Calculated properties

Within PBEsol, AuGa$_2$Zr (P4/mmm) is found to have a calculated energy gap of 0.0 eV.

Within r2SCAN+rVV10, CSc$_3$ (R-3m) (no spin) is found to have a formation energy of -0.3 eV atom⁻¹.

Within r2SCAN, Ba$_3$O$_9$Ru$_2$Th (C2/c) is found to have a cell volume per atom of 15 Å^3/atom.

Within r2SCAN, BBaFO$_3$Zn (P-6) is found to have a cell volume per atom of 14 Å^3/atom. In experiments on BBaFO3Zn (P-6), the volume is 13.59 Å³/atom (diffraction).

Within the study of a defect (r2SCAN, along one configuration coordinate), an oxygen-for-sulfur substitution in Li$_3$PaS$_4$ (P2/c) is found to have a full width at half height of the defect luminescence band at 300 K of 0.42 eV and a Huang–Rhys parameter S of the defect center of 15.1.

The (101) surface plane of TiSb$_2$ (titanium diantimonide) (I4/mcm) was studied in r2SCAN+rVV10, where its surface energy equals 1.2 J m-2.

Within r2SCAN, BeHg$_2$Te$_3$ (Cmc2$_1$) is found to have a total magnetic moment per atom of 0.0 Bohr magnetons per atom.

Ti5Bi (P21/m) was studied in r2SCAN+rVV10, where its density equals 6.77 g cm⁻³, its decomposition energy (negative if stable) equals 7 meV atom⁻¹, its cohesive energy (E$_{coh}$) equals 4.65 eV atom⁻¹ and its electronic density of states at the Fermi level N(E$_F$) equals 0.66 per eV per atom.

Within r2SCAN+rVV10, a CClLaN$_2$(001) slab (P2$_1$/m) is found to have a surface energy of 0.6 J m-2.

Within HSE06, O$_8$Pb$_6$Si (F-43m) is found to have a calculated energy gap of 3.0 eV.

Within r2SCAN+U, Mn$_2$O$_8$Te$_3$ (C2/c) is found to have a Gibbs free energy of OH adsorption of 0.65 eV.

S$_5$SbSe (P1) was studied in derived from HSE06, and from the study of self-trapping (r2SCAN+rVV10, with the carrier's self-interaction removed), with any spin-orbit correction, where its calculated energy gap, corrected for any spin-orbit coupling, minus the depth of the self-trapped hole (STH) state measured from the VBM equals 1.98 eV.

a GaN$_2$Ti$_3$(10-10) slab (P6$_3$/mmc) was studied in PBEsol, where its work function φ equals 3.6 eV.

BeCdN$_4$Si$_2$ (I-4) was studied in r2SCAN, where its calculated smallest direct gap equals 4.05 eV.

Within r2SCAN, La$_2$NiY (Pnma) is found to have a density of 6.00 g cm⁻³, a cohesive energy (E$_{coh}$) of 4.32 eV atom⁻¹ and an electronic density of states at the Fermi level N(E$_F$) of 1.12 per eV per atom.

Within PBEsol, Ta3Al2N (P4132) is found to have a density of 11.95 g cm⁻³, a decomposition energy (negative if stable) of -16 meV atom⁻¹ and an electronic density of states at the Fermi level N(E$_F$) of 0.29 per eV per atom.

The (111) surface of Ni2TaGa (Fm-3m) (no spin) was studied in r2SCAN+rVV10, where its work function φ equals 4.9 eV.

Ca$_2$GdO$_3$ (P-3m1) was studied in r2SCAN, where its cell volume per atom equals 14 Å^3/atom.

Within RPBE, an As$_2$P$_2$S$_7$(100) slab (P2$_1$/c) is found to have a H adsorption energy (RPBE) of 0.98 eV.

Within r2SCAN, Ca$_3$O$_7$Pb$_2$ (Cmc2$_1$) is found to have a density of 6.32 g cm⁻³, a decomposition energy (negative if stable) of 43 meV atom⁻¹ and a cohesive energy (E$_{coh}$) of 4.80 eV atom⁻¹.

Within r2SCAN, Eu$_2$Ge (Pnma) is found to have a largest site-resolved magnetic moment of 6.87 μ_B, a saturation magnetic polarisation J$_s$ of 1.84 T, a magnitude of the spin polarization at the Fermi level of 100 % and an E(lowest non-FM order) − E(FM) of 18 meV per magnetic atom.

ScTe (scandium monotelluride) (P6$_3$/mmc) was studied in r2SCAN, where its density equals 5.64 g cm⁻³, its decomposition energy (negative if stable) equals 17 meV atom⁻¹, its cohesive energy (E$_{coh}$) equals 4.46 eV atom⁻¹ and its electronic density of states at the Fermi level N(E$_F$) equals 0.61 per eV per atom. When ScTe (hexagonal, P63/mmc) is measured, the density is 5.65 g/cm³ (298 K).

Within r2SCAN, an anti-Ruddlesden-Popper OSb$_2$Sr$_4$(001) slab (I4/mmm) is found to have an ionization energy of 3.5 eV.

As$_{32}$Be$_{15}$CaSi$_{16}$ (I-4) was studied in r2SCANh, where its calculated electronic band gap E$_g$ with SOC included equals 1.65 eV, its density equals 4.06 g cm⁻³ and its decomposition energy (negative if stable) equals 42 meV atom⁻¹.